compound	symmetry	observed	functional	remark	result
YScIn2N4	#25	-	DFT (LDA)	-	mean electronic dielectric constant ε_∞ 9.660; long-wavelength refractive index n_∞ averaged over polarisation directions 3.108
ScGe2NbO8	#119	-	DFT-PBEsol	-	mean electronic dielectric constant ε_∞ 5.060; long-wavelength refractive index n_∞ averaged over polarisation directions 2.249; linear birefringence (e-ray index minus o-ray index) 0.129
Al3In2GaP3As3	Cm	-	DFT-PBEsol	doubtful	mean electronic dielectric constant ε_∞ 10.42; long-wavelength refractive index n_∞ averaged over polarisation directions 3.228
rock salt gallium mononitride	#225	GaN (wurtzite, P63mc): electronic permittivity 5.4	DFT-PBEsol	doubtful	mean electronic dielectric constant ε_∞ 8.132
niobyl arsenate	#129	-	DFT-PBE	-	mean electronic dielectric constant ε_∞ 4.259
Ti2SiGeO8	Immm	-	r2SCAN+D3(BJ)-ATM	-	mean electronic dielectric constant ε_∞ 5.263; long-wavelength refractive index n_∞ averaged over polarisation directions 2.294
Ti3GeO8	#71	-	DFT-PBE	-	mean electronic dielectric constant ε_∞ 7.047; long-wavelength refractive index n_∞ averaged over polarisation directions 2.655
ordered SrSe0.75S0.25	#221	-	DFT (LDA)	-	mean electronic dielectric constant ε_∞ 5.429; long-wavelength refractive index n_∞ averaged over polarisation directions 2.330; linear birefringence (e-ray index minus o-ray index) 0.000
ScInAlGaN4	#6	-	DFT-PBE	-	mean electronic dielectric constant ε_∞ 6.251
Li8S3O	#221	-	DFT-PBE	-	mean electronic dielectric constant ε_∞ 3.787; long-wavelength refractive index n_∞ averaged over polarisation directions 1.946; linear birefringence (e-ray index minus o-ray index) 0.000
ordered AgBr0.25Cl0.75	#215	-	r2SCAN+D3(BJ)	-	mean electronic dielectric constant ε_∞ 3.695; long-wavelength refractive index n_∞ averaged over polarisation directions 1.922; linear birefringence (e-ray index minus o-ray index) 0.000
rock salt lithium fluoride	-	electronic permittivity 1.92 (square of refractive index), refractive index 1.394	DFT (LDA)	-	mean electronic dielectric constant ε_∞ 2.083; long-wavelength refractive index n_∞ averaged over polarisation directions 1.443; linear birefringence (e-ray index minus o-ray index) 0.000
ilmenite-type magnesium metastannate	#148	-	DFT-PBE	-	mean electronic dielectric constant ε_∞ 3.893; long-wavelength refractive index n_∞ averaged over polarisation directions 1.973; linear birefringence (e-ray index minus o-ray index) -0.097
SiS2-type beryllium dichloride	-	BeCl2 (phase not stated): refractive index 1.719 (293 K)	PBE+D3(BJ)	-	mean electronic dielectric constant ε_∞ 2.650; long-wavelength refractive index n_∞ averaged over polarisation directions 1.628
KRbSn2O3	R-3m	-	DFT (LDA)	doubtful	mean electronic dielectric constant ε_∞ 5.816; long-wavelength refractive index n_∞ averaged over polarisation directions 2.412
Lu2ScAlO6	#146	-	DFT-PBEsol	-	mean electronic dielectric constant ε_∞ 4.349; long-wavelength refractive index n_∞ averaged over polarisation directions 2.085; linear birefringence (e-ray index minus o-ray index) -0.072
beta-quartz germanium(IV) oxide	-	GeO2 (P42/mnm): electronic permittivity 4.1 (in the basal plane)	DFT-PBE	-	mean electronic dielectric constant ε_∞ 2.804
M'-yttrium orthotantalate	#13	-	DFT-PBEsol	-	mean electronic dielectric constant ε_∞ 4.723; long-wavelength refractive index n_∞ averaged over polarisation directions 2.173
strontium titanium trioxide	#99	SrTiO3 (Pm-3m): electronic permittivity 6.2 (from n squared), refractive index 2.41 (visible light)	DFT-PBEsol	-	mean electronic dielectric constant ε_∞ 6.270; long-wavelength refractive index n_∞ averaged over polarisation directions 2.504
Cs3OI	#194	-	DFT-PBE	-	mean electronic dielectric constant ε_∞ 3.378; long-wavelength refractive index n_∞ averaged over polarisation directions 1.838
CsKTl2O2	#2	-	DFT (r2SCAN)	-	mean electronic dielectric constant ε_∞ 4.541; long-wavelength refractive index n_∞ averaged over polarisation directions 2.131
anti-Ruddlesden-Popper Sr4Sb2O	#139	-	DFT-PBE	doubtful	mean electronic dielectric constant ε_∞ 9.380; long-wavelength refractive index n_∞ averaged over polarisation directions 3.063
MgZnSc4N4F4	#216	-	DFT-PBE	-	mean electronic dielectric constant ε_∞ 4.756; long-wavelength refractive index n_∞ averaged over polarisation directions 2.181; linear birefringence (e-ray index minus o-ray index) 0.000
Pb2SnGeCl8	Pm	-	DFT-PBE	-	mean electronic dielectric constant ε_∞ 4.079; long-wavelength refractive index n_∞ averaged over polarisation directions 2.020